Crystal	Symmetry	System	expt.	Theory	Remark	Result
CaVBr₅Cl	No. 1	-	-	r2SCAN+rVV10	doubtful	electron effective mass 2.02 m_e
Fe2Co3Pt	P4mm	-	-	DFT-r2SCAN	-	density 11.05 g/cm³; mean distance to the nearest neighbour 2.459 Å; lattice constant a 2.808 Å; lattice constant c 9.213 Å; mean distance from the Pt site to its 12 nearest neighbours 2.702 Å
Ta₂AuMg	No. 123	-	-	DFT-r2SCAN	-	density of states within about 0.2 eV of the Fermi level 0.678 states/eV per atom; mean Fermi velocity 4.935 10⁵ m/s; Drude plasma energy (mean over directions) 5.522 eV; Drude plasma energy (in the basal plane) 6.236 eV; Drude plasma energy (along c) 3.705 eV; resistivity times mean free path, ρλ (mean over directions) 9.350 10⁻¹⁶ Ω m²
ZrRuRhGa	No. 216	-	-	r2SCAN-L	-	volume 15.6 Å³/atom
MnP-type PdSi	No. 62	-3.6% biaxial (100) strain at constant perpendicular cell length	unstrained PdSi (B31, Pnma): band gap 0 eV (a metal, no gap)	DFT-r2SCAN	-	calculated band gap 0.00 eV
Nb₂Ge	No. 189	-	-	DFT-PBEsol	-	bulk modulus 192 GPa
V₂In	No. 139	-	-	DFT-PBEsol	-	elastic constant C13 94.69 GPa; elastic constant C33 218.2 GPa; elastic constant C44 111.4 GPa; Poisson's ratio (Hill average) 0.244; longitudinal speed of sound in a polycrystal 5.897 km/s; transverse speed of sound in a polycrystal 3.433 km/s
Ga₅P₄As	No. 44	-	-	GFN1-xTB (tight binding)	without LO-TO splitting	highest zone-center phonon 338 cm-1
YInH₆	No. 166	-	-	PET-MAD-S 1.6 (machine-learned potential)	-	shear modulus (Hill average) 31.15 GPa; Young's modulus (Hill average) 78.92 GPa; elastic constant C11 119.3 GPa; elastic constant C12 26.66 GPa; elastic constant C13 22.26 GPa; elastic constant C33 126.9 GPa
Pd2SeS3	P-3m1	-	-	r2SCAN+D3(BJ)	-	density of states within about 0.4 eV of the Fermi level 0.320 states/eV per atom; highest zone-centre vibration of the computed cell 335.0 cm⁻¹; energy of mixing from PdSe2 and PdS2 in the P-3m1 structure 0.861 meV/atom
Hf2TiTe3H6	Cm	-	-	HISS+SOC	-	calculated band gap 0.54 eV
Ta3NbV2N6	P-6	-	-	DFT-HSE06	-	formation energy -1.17 eV/atom
Na₂Ga₂SSe₃	No. 160	-	-	optB86b-vdW	-	density of states within about 0.2 eV of the Fermi level 0.922 states/eV per atom
MgSbO2F	P21/m	+1% uniaxial strain along [001]	-	BEEF-vdW	-	energy relative to the unstrained cell 0.287 meV/atom; uniaxial stress, positive in tension 0.698 GPa
KAuO	I4/mmm	-	-	MACE-MPA-0 (machine-learned potential)	-	shear modulus (Hill average) 14.98 GPa; Young's modulus (Hill average) 38.80 GPa; elastic constant C11 63.18 GPa; elastic constant C12 23.91 GPa; elastic constant C13 13.82 GPa; elastic constant C33 56.26 GPa
B19 VPt	Pmma	+1.5% uniaxial strain along [001]	VPt (Pmma): a = 4.413, b = 2.693, c = 4.767 Å (X-ray powder diffraction, on the paper's own axes)	DFT-r2SCAN	-	lattice constant a 4.353 Å; lattice constant b 2.676 Å; lattice constant c 4.849 Å; density 14.47 g/cm³; mean distance to the nearest neighbour 2.658 Å; shortest distance from Pt to its first shell of neighbours 2.658 Å
TaPd₂Ni	No. 123	under biaxial strain of -1.2% in the (001) plane	-	DFT-PBEsol	-	lowest optical phonon at the zone centre (negative if imaginary) 114.1 cm⁻¹
NbAu	No. 129	-	-	DFT-PBEsol	-	formation energy -0.14 eV/atom
KTlInTaSe₄	No. 23	-	-	DFT-r2SCAN	-	mean distance from In to its 4 nearest neighbours 3.116 Å
Li₃N	No. 221	-	-	MACE-MPA-0 (machine-learned potential)	-	lowest optical phonon at the zone centre (negative if imaginary) 224.1 cm⁻¹
HfZrMo₂	No. 225	-	-	SCAN	-	mean Fermi velocity 4.487 10⁵ m/s
SrAu₅	No. 191	-	volume 21.10 Å³/atom (diffraction)	DFT-PBEsol	-	volume 20.7 Å³/atom
Cs₂Ag₂SiC₃	No. 25	-	-	DFT-r2SCAN	-	density 3.348 g/cm³; mean distance to the nearest neighbour 2.103 Å; lattice constant a 5.286 Å; lattice constant b 8.576 Å; lattice constant c 5.970 Å; mean distance from C to its nearest neighbour 1.378 Å
W₂CoIr₃	No. 166	constrained to the Nb₂CoIr₃ lattice	-	SevenNet-0 (machine-learned potential)	without LO-TO splitting	highest zone-center phonon 302 cm-1
FrAu2CuSe2	C2/m	+1% uniaxial strain along [010]	-	DFT-PBEsol	-	volume 30.7 Å³/atom
Sr₂Mg₃AsP₇	No. 8	-	-	AK13	-	electron effective mass 0.58 m_e
RuIr	No. 187	-	-	LAK	-	resistivity times mean free path, ρλ (in the basal plane) 5.235 10⁻¹⁶ Ω m²; resistivity times mean free path, ρλ (along c) 4.817 10⁻¹⁶ Ω m²
Pd₂CuSn₄	No. 166	at 2 GPa	-	PET-OMAD-S (machine-learned potential)	without LO-TO splitting	highest zone-center phonon 235 cm-1
In2MnZnF6	Fm-3m	+1% biaxial strain in the (110) plane	-	DFT-HSE06	without LO-TO splitting	highest zone-center phonon 457 cm-1
Hf₃Ag₂AuZn₆	No. 71	-	-	DFT-HSE06	-	bulk modulus 113 GPa
Ag2CO3	P21/m	at 4 GPa	-	DFT-PBEsol	-	bulk modulus 95 GPa
Ca₂Ag	No. 139	-	-	PET-OMAD-S (machine-learned potential)	-	bulk modulus 28 GPa